- AlPd4Ni (space group Cmmm, #65): r2SCAN magnetic moment per atom 0.00 μ_B/atom
- GaHf4Si (space group P4/mcc, #124), (100) surface: RPBE (remark: on (100), next to Hf) ΔE‡(N2* dissociation, RPBE) 0.96 eV
- Al2Cu3Sc (space group P6_3/mmc, #194): r2SCAN rigidity modulus 68 GPa, Young's modulus of elasticity 170 GPa
- Pt2Mn (space group I4_1/amd, #141): r2SCAN max. atomic moment 4.06 μ_B, magnetic polarization J 0.00 T, magnitude of the spin polarisation P at the Fermi energy 0.00 %, energy gain of the FM state over the most stable alternative spin configuration -94 meV per magnetic atom
- Zn2GeTe4 (space group I-42m, #121): HSE06+D3 calculated min. direct gap 1.55 eV, calculated energy gap including spin-orbit interaction 0.77 eV, theoretical density 5.84 g/cm^3, E_compound − E_competing phases 32 meV atom⁻¹
- zinc blende ZnPo: r2SCAN+rVV10 surface energy γ of the (001) face with its energetically favored termination 0.435 J m⁻²
- PuIn7 (space group Fm-3m): r2SCAN volume 25.9 Å^3/atom
- Ti5ScN4 (space group C2/m, #12): r2SCAN (remark: +1.27 eV on another face) atomic hydrogen adsorption energy minus OH adsorption energy from the r²SCAN meta-GGA 0.92 eV
- Ta4AlGe (space group I422): r2SCAN theoretical density 13.53 g/cm^3, E_compound − E_competing phases 43 meV atom⁻¹, cohesive energy 6.86 eV atom⁻¹, D(E_F) 0.53 per eV per atom
- GaYBa2Te5 (space group Cmc2_1, #36): HSE06 calculated band gap E_g 1.08 eV [experiment: band gap = 1.08 eV (powder, diffuse reflectance)]
- VTi2O4 (space group C2/m, #12), double counting: following, kelvin: 600: r2SCAN+DMFT at 600 K DMFT magnetic-ion character of the band-edge states (lesser of the two edge values, 0 if there is no gap or a broad band defines it) 0.00 %
- Ni5Co2 (space group C2/c, #15): r2SCAN volume 10.6 Å^3/atom
- CuHo5S4 (space group C2/m, #12), (31-1) surface: r2SCAN vacuum work function 2.78 eV
- Ga2Au2Sb (space group P6_3/mmc, #194): r2SCAN rigidity modulus 18 GPa, Young's modulus of elasticity 52 GPa
- K2GeSe3 (space group P-1, #2): HSE06 calculated min. direct gap 2.77 eV
- Sc23InAl40O96 (space group C222): r2SCAN heat of formation -3.46 eV atom⁻¹
- AgCuCdSnSe4 (space group I-4): HSE06 calculated band gap E_g 0.72 eV
- PbGe2I6 (space group P-31m, #162): r2SCAN+rVV10 calculated band gap E_g 2.28 eV
- PdGe7Te16 (space group I-4, #82): r2SCAN+rVV10 K_0 25 GPa
- NdY3Mo8O30 (space group P1): HSE06 (remark: 4f levels left out) calculated min. direct gap 5.03 eV
- SrCuN (space group Pnma): HSE06 calculated band gap E_g 1.15 eV
- Ru2CeGe2 (space group I4/mmm, #139): r2SCAN magnetic moment per atom 0.19 μ_B/atom [experiment: saturation moment per atom = 0.38 μB (ThCr2Si2 type, spontaneous moment, approximate)]
- In2MgS4 (space group Fd-3m, #227): r2SCAN+rVV10 volume 22.3 Å^3/atom [experiment: volume = 21.80 Å³/atom (diffraction)]
- Na2PtS2 (space group Cmc21), (010) surface: r2SCAN+rVV10 surface energy σ 0.72 J m⁻²